rhombohedral YSc$_{3}$Al$_{3}$N$_{7}$ (R3m)
functional: PET-OMAD-S (machine-learned potential)
mean atomic volume: 10 Å3/atom

tetragonal Ni$_{2}$SiAl (P4/mmm)
functional: PBE
mean atomic volume: 12 Å3/atom

tetragonal BiCu$_{2}$PS$_{2}$ (I4/mmm)
functional: PBEsol
mean atomic volume: 20 Å3/atom

α-CsSnI3 (Pm-3m), -1% uniaxial strain along [001]
functional: PBEsol
mean atomic volume: 46 Å3/atom
observed: unstrained CsSnI3 (Pnma): volume 43.59 Å³/atom (300 K, diffraction)

trigonal TaNbCN (P3m1)
functional: PET-MAD-S 1.6 (machine-learned potential)
mean atomic volume: 11 Å3/atom

PbBr2 (P42/mnm), -0.5% biaxial strain in the (001) plane
functional: PBEsol
mean atomic volume: 37 Å3/atom
observed: unstrained PbBr2 (Pnma): volume 30.32 Å³/atom (diffraction)

L10 FeNi (P4/mmm), -1% biaxial strain in the (001) plane
functional: PBEsol
mean atomic volume: 11 Å3/atom
observed: unstrained FeNi (P4/mmm): volume 11.49 Å³/atom (diffraction)

orthorhombic WRuO$_{4}$ (Pmmm)
functional: CHGNet 0.3.0 (machine-learned potential)
remark: doubtful: it relaxed to a cell whose proportions differ from the given one's by over 8%
mean atomic volume: 12 Å3/atom

hexagonal GeSe$_{2}$ (P6$_{2}$22)
functional: LDA
mean atomic volume: 33 Å3/atom

hexagonal AlVO$_{2}$Se$_{2}$ (P$\bar{6}$m2)
functional: PBE+D3(BJ)
mean atomic volume: 15 Å3/atom

half-Heusler TiFeSb
functional: PBEsol
mean atomic volume: 17 Å3/atom

trigonal ordered Mg$_{0.25}$Zn$_{0.75}$O (P3m1), -2.25% isotropic strain within the (10$\bar{1}$0) plane
functional: MACE-MPA-0+D3(BJ) (machine-learned potential)
mean atomic volume: 12 Å3/atom